Simulation summary

FeRhSb (space group F-43m), double counting: fixed, kelvin: 600
functional: PBEsol+DMFT at 600 K with a fixed double counting, paramagnetic
paramagnet's gap by DMFT: 0.0 eV
paramagnet's largest lasting local moment along one axis by DMFT: 2.8 μB
largest instantaneous local moment along one axis by DMFT: 2.92 μB

BaI2 (space group Fm-3m)
functional: r²SCANh
computed band gap: 4.6 eV

Tb3BiO6 (space group R3)
functional: r²SCAN
remark: 4f moments left out
magnetic moment: 0.0 μB/atom

Li4CaAs2 (space group R-3m)
functional: r²SCAN
volume: 18 Å³/atom

Ta4PbAs3 (space group Pmm2)
functional: r²SCAN
shear modulus: 61 GPa
Young's modulus: 162 GPa

MoF3 (space group Cmmm)
functional: HSE06
volume: 16 Å³/atom
experiment: MoF3 (Pm-3m): volume 14.81 Å³/atom (diffraction)

Zn2SiS4 (space group Fd-3m)
functional: HSE06
magnetic moment: 0.0 μB/atom

monazite NdPO4
functional: r²SCAN
remark: 4f moments left out
magnetic moment: 0.0 μB/atom

cubic RbCdF3 (space group Pm-3m)
functional: HSE06
computed band gap: 5.2 eV

BaTiO3 (space group C2221)
functional: r²SCAN
magnetic moment: 0.0 μB/atom

BaZnBiSb (space group I4/mmm)
functional: r²SCAN
volume: 31 Å³/atom

CsAlF4 (space group I-42m)
functional: PBE
magnetic moment: 0.0 μB/atom

NiO(OH) (space group C2/c)
functional: r²SCAN+U
magnetic moment: 0.0 μB/atom

Mn2WO5 (space group I41/amd)
functional: r²SCAN+U
magnetic moment: 0.0 μB/atom

K2AgF6 (space group I4/mmm)
functional: r²SCANh
formation energy: -2.0 eV/atom

Na2CS3 (space group C2/c)
functional: r²SCAN
density: 1.66 g/cm³
energy above competing phases: 169 meV/atom
cohesive energy: 3.63 eV/atom

Mo6ReMn (space group I4/mmm)
functional: r²SCAN
formation energy: 0.0 eV/atom

Bi2MnTe4 (space group R-3m)
functional: r²SCAN+rVV10
density: 7.30 g/cm³
energy above competing phases: 12 meV/atom
cohesive energy: 2.99 eV/atom

Cs3TlF6 (space group I4/mmm)
functional: HSE06
computed band gap: 5.1 eV

ZnGaAsTe (space group Pmn21)
functional: r²SCAN
electronic permittivity by r2SCAN: 9.95

hexagonal MnNiGe
functional: r²SCAN+rVV10
volume: 13 Å³/atom

Li2AgAs (space group F-43m)
functional: PBE
volume: 16 Å³/atom

CuIrS3 (space group Cmc21)
functional: HSE06
computed band gap: 1.3 eV

AsSeI (space group P21/c)
functional: r²SCAN+rVV10
formation energy: -0.2 eV/atom